r2SCAN gives HfTi₁₄Sn₄TcO₄₀ in P1̄, no. 2 a modulus of elasticity in shear of 99 GPa and a modulus of elasticity in tension of 254 GPa.
r2SCAN predicts that MoN in Cmce, no. 64 has a modulus of elasticity in shear of 193 GPa and a modulus of elasticity in tension of 487 GPa. Experiment gives MoN (P63mc) a shear modulus of 190 GPa (ultrasonic sound velocities).
r2SCAN+U predicts that Fe₁₁Cr(CO₃)₁₂ in P1̄, no. 2 has a modulus of elasticity in shear of 36 GPa and a modulus of elasticity in tension of 98 GPa.
r2SCAN+rVV10 gives AuScS₂ in R3̄m, no. 166 a modulus of elasticity in shear of 17.1 GPa and a modulus of elasticity in tension of 47.6 GPa.
r2SCAN gives BaSrTa₂O₇ in Immm, no. 71 a modulus of elasticity in shear of 76 GPa and a modulus of elasticity in tension of 191 GPa.
r2SCAN predicts that Ba₅Ru₂O₁₀ in P6₃/mmc, no. 194 has a modulus of elasticity in shear of 37 GPa and a modulus of elasticity in tension of 97 GPa.
r2SCAN+rVV10 gives HgSc₂S₄ in Fd3̄m, no. 227 a modulus of elasticity in shear of 25 GPa and a modulus of elasticity in tension of 67 GPa.
r2SCAN gives Rh₄ZnGa₂Bi in I4/mmm, no. 139 a modulus of elasticity in shear of 23 GPa and a modulus of elasticity in tension of 61 GPa.
r2SCAN predicts that PbLu₅Y₆O₁₈ in P1, no. 1 has a modulus of elasticity in shear of 60 GPa and a modulus of elasticity in tension of 158 GPa.
PBEsol predicts that ThTaN₃ in Pmn2₁, no. 31 has a modulus of elasticity in shear of 123 GPa and a modulus of elasticity in tension of 316 GPa.
r2SCAN+rVV10 predicts that Cs₂PdI₄ in P4/mmm, no. 123 has a modulus of elasticity in shear of 6 GPa and a modulus of elasticity in tension of 15 GPa.
r2SCAN+rVV10 gives Tl₃CaHgTa₃O₁₄ in R3̄m, no. 166 a modulus of elasticity in shear of 68 GPa and a modulus of elasticity in tension of 179 GPa.